## ZnCd2S3 (Cmc2_1, no. 36)
DFT (r2SCAN) results
volume: 23 Å³ per atom

## Mg2IrIn (F-43m)
DFT (r2SCAN) results
volume: 17 Å³ per atom

## MnGdGe2O7 (Cmme, no. 67)
r2SCAN+U results
volume: 11 Å³ per atom

## La3AsO (Pm-3m, no. 221)
r2SCAN+rVV10 results
volume: 24 Å³ per atom

## Ga7Ni2Y3 (Cmmm, no. 65)
DFT (r2SCAN) results
volume: 18 Å³ per atom

## Sr4SnN4 (P-1)
HSEsol results
volume: 19 Å³ per atom

## Li2Ba2In (P4/mbm)
DFT (r2SCAN) results
volume: 34 Å³ per atom

## tungsten tetraboride (P6_3/mmc, no. 194)
DFT (r2SCAN) results
volume: 8 Å³ per atom

## SnHf3 (Cmcm, no. 63)
DFT (r2SCAN) results
volume: 21 Å³ per atom

## TlSbO3 (R-3, no. 148)
rev-vdW-DF2 results
volume: 18 Å³ per atom
observed: TlSbO3 (P6322): volume = 17.40 Å³/atom (diffraction)

## Hf2ScN3 (P-3m1, no. 164)
DFT (r2SCAN) results
volume: 12 Å³ per atom

## Zn2Cu4Dy (I4/mmm, no. 139)
DFT (r2SCAN) results
volume: 14 Å³ per atom

## Mg2Ag2TeO6 (C2/m, no. 12)
DFT (r2SCAN) results
volume: 14 Å³ per atom

## Bi2CaSe4 (R-3m, no. 166)
DFT (r2SCAN) results
volume: 29 Å³ per atom

## Sc4PSe3 (Cmmm)
DFT-PBEsol results
volume: 19 Å³ per atom

## PbSrGeO4 (P2_12_12_1, no. 19)
hybrid DFT (HSE06) results
volume: 16 Å³ per atom

## 1T-titanium disulphide
vdW-DF3-opt2 results
volume: 19 Å³ per atom
observed: volume = 18.96 Å³/atom (diffraction)

## CoCrO4 (Cmcm)
DFT (r2SCAN) results
volume: 12 Å³ per atom
observed: volume = 11.92 Å³/atom (diffraction)

## BiCdAs (P1, no. 1)
r2SCAN+rVV10 results
volume: 27 Å³ per atom

## InAu2Lu2 (P4/mbm, no. 127)
DFT (r2SCAN) results
volume: 22 Å³ per atom

## ordered HgGeAs0.5P1.5 (C2, no. 5)
DFT (r2SCAN) results
volume: 23 Å³ per atom

## BaLaCuS3 (Pnma)
DFT (r2SCAN) results
volume: 24 Å³ per atom

## 4H-zinc monoselenide (P6_3mc, no. 186)
DFT (r2SCAN) results
volume: 23 Å³ per atom
observed: ZnSe (F-43m): volume = 22.76 Å³/atom (diffraction)

## Ru6LiP4 (P-6m2, no. 187)
DFT (r2SCAN) results
volume: 13 Å³ per atom